DFT (r2SCAN) run on TaRhCu4 [F-43m], Pd substituting for Cu, 25% Pd finished: lattice constant a = 6.840 angstrom, mean dopant–neighbour distance over the 6 closest atoms = 2.441 angstrom, relative change in volume per atom = 6.032 %
DFT (r2SCAN) run on Sc4Au2CuGa [R-3m, no. 166], Sn replacing Ga, 1 in every 4 substituted finished: lattice constant a = 4.747 angstrom, length of lattice vector c = 23.31 angstrom, mean dopant–neighbour distance over the 14 closest atoms = 3.167 angstrom, relative change in volume per atom = 1.364 %
DFT (PBEsol) run on SrTi2Nb2O6 [Cmmm], S substituting for O (3-fold site), 1 in 18 finished: lattice constant a = 5.792 angstrom, unit-cell parameter b = 5.803 angstrom, length of lattice vector c = 8.127 angstrom, mean dopant–neighbour distance over the 3 closest atoms = 2.381 angstrom, relative change in volume per atom = 3.339 %
DFT (PBEsol) run on CeTiGe [P4/nmm, no. 129] finished: lattice constant a = 4.002 angstrom, length of lattice vector c = 7.739 angstrom, density = 6.983 g/cm^3, average nearest-neighbor distance = 2.787 angstrom, minimum nearest-neighbour distance = 2.683 angstrom [experiment: a = 4.128, c = 7.908 Å (powder X-ray diffraction)]
DFT (r2SCAN) run on Co3Ni4Al7 [P4mm, no. 99], Fe replacing Al (site 1 of 7), x_Fe = 14.3% finished: lattice constant a = 2.846 angstrom, length of lattice vector c = 19.94 angstrom
hybrid DFT (HSE06) run on LiAlO2 (lithium aluminate) [I41/amd, no. 141], Hg replacing Al, 1 in every 10 substituted finished: lattice constant a = 3.942 angstrom, length of lattice vector c = 8.445 angstrom, mean dopant–neighbour distance over the 6 closest atoms = 2.174 angstrom, relative change in volume per atom = 5.830 %
DFT (r2SCAN) run on SrPbCdO2Cl2 [Cm, no. 8] finished: lattice constant a = 12.24 angstrom, unit-cell parameter b = 3.887 angstrom, length of lattice vector c = 7.506 angstrom
DFT (PBEsol) run on MnNi5Sb [P4/mmm, no. 123], Re replacing Mn, 1 in every 4 substituted finished: lattice constant a = 3.532 angstrom, length of lattice vector c = 7.196 angstrom, mean dopant–neighbour distance over the 12 closest atoms = 2.486 angstrom, relative change in volume per atom = 1.155 %
DFT (r2SCAN) run on Co2NiCuAl4 [Amm2, no. 38] finished: lattice constant a = 4.080 angstrom, unit-cell parameter b = 5.624 angstrom, length of lattice vector c = 8.210 angstrom
DFT (r2SCAN) run on D019 Ti3In, Ga replacing In, 1 in every 6 substituted finished: lattice constant a = 5.863 angstrom, length of lattice vector c = 4.751 angstrom, mean dopant–neighbour distance over the 12 closest atoms = 2.873 angstrom, relative change in volume per atom = -1.637 %
DFT (r2SCAN) run on BaPd4Bi2 [P42/mnm, no. 136], In replacing Bi, 1 in every 8 substituted finished: lattice constant a = 8.576 angstrom, length of lattice vector c = 4.222 angstrom, mean dopant–neighbour distance over the 6 closest atoms = 2.738 angstrom, relative change in volume per atom = -1.014 %
DFT (r2SCAN) run on SrCO3 (strontium carbonate) [Ama2, no. 40], Ge replacing C, 1 in every 6 substituted finished: lattice constant a = 9.237 angstrom, unit-cell parameter b = 7.015 angstrom, length of lattice vector c = 4.503 angstrom, mean dopant–neighbour distance over the 3 closest atoms = 1.724 angstrom, relative change in volume per atom = 3.744 %
DFT (r2SCAN) run on Zr3Zn2O [P4132, no. 213] finished: lattice constant a = 7.289 angstrom, density = 7.212 g/cm^3, average nearest-neighbor distance = 2.413 angstrom, minimum nearest-neighbour distance = 2.275 angstrom
r²SCAN+D3(BJ) run on ZrS2 (zirconium disulfide) [P63mc, no. 186], Hf replacing Zr, 1 in every 8 substituted finished: lattice constant a = 3.671 angstrom, length of lattice vector c = 11.81 angstrom, mean dopant–neighbour distance over the 6 closest atoms = 2.544 angstrom, relative change in volume per atom = -0.217 %
DFT (r2SCAN) run on Y2MnSe4 [Fd-3m] finished: lattice constant a = 11.58 angstrom
DFT (r2SCAN) run on ScRh4 [C2/m], La substituting for Sc, 1 in 6 finished: lattice constant a = 8.719 angstrom, unit-cell parameter b = 3.947 angstrom, length of lattice vector c = 6.172 angstrom, mean dopant–neighbour distance over the 12 closest atoms = 2.866 angstrom, relative change in volume per atom = 2.304 %
DFT (r2SCAN) run on ScNiC2 [P4/nmm, no. 129] finished: lattice constant a = 3.347 angstrom, length of lattice vector c = 7.254 angstrom, density = 5.217 g/cm^3, average nearest-neighbor distance = 1.750 angstrom, minimum nearest-neighbour distance = 1.371 angstrom
DFT (r2SCAN) run on SrRuRhP2 [I-4m2], Zr substituting for Sr, 1 in 5 finished: lattice constant a = 3.956 angstrom, length of lattice vector c = 11.50 angstrom, mean dopant–neighbour distance over the 16 closest atoms = 3.374 angstrom, relative change in volume per atom = -3.071 %
DFT (r2SCAN) run on Mg3Ga [Pmmn, no. 59], Al replacing Ga, 1 in every 8 substituted finished: lattice constant a = 4.837 angstrom, unit-cell parameter b = 6.080 angstrom, length of lattice vector c = 5.491 angstrom, mean dopant–neighbour distance over the 12 closest atoms = 3.051 angstrom, relative change in volume per atom = 0.331 %
DFT (r2SCAN) run on MnPt3O6 [Cmmm, no. 65] (remark: not the ground state) finished: lattice constant a = 7.142 angstrom, unit-cell parameter b = 10.02 angstrom, length of lattice vector c = 3.187 angstrom
r²SCAN+D3(BJ) run on Hf4SSe4Te3 [P1, no. 1], Ta replacing Hf (next to 2 Se and 4 Te), 1 in every 8 substituted finished: lattice constant a = 3.770 angstrom, unit-cell parameter b = 6.522 angstrom, length of lattice vector c = 13.46 angstrom, mean dopant–neighbour distance over the 6 closest atoms = 2.741 angstrom, relative change in volume per atom = -1.973 %
DFT (r2SCAN) run on Ru3Te8 [R-3, no. 148] finished: lattice constant a = 9.340 angstrom, length of lattice vector c = 10.93 angstrom
r²SCAN+rVV10 run on NiC4N2H8O4 [C2/m] finished: lattice constant a = 7.515 angstrom, unit-cell parameter b = 8.232 angstrom, length of lattice vector c = 5.370 angstrom, density = 2.192 g/cm^3, average nearest-neighbor distance = 1.172 angstrom, β (conventional cell) = 109.4 deg [experiment: a = 7.571, b = 8.345, c = 5.397 Å (293 K, X-ray diffraction, on the paper's own axes)]
DFT (r2SCAN) run on SrMg9Ag2 [P6/mmm, no. 191], Pb replacing Ag, 1 in every 12 substituted finished: lattice constant a = 9.674 angstrom, length of lattice vector c = 3.529 angstrom, mean dopant–neighbour distance over the 9 closest atoms = 3.015 angstrom, relative change in volume per atom = 0.795 %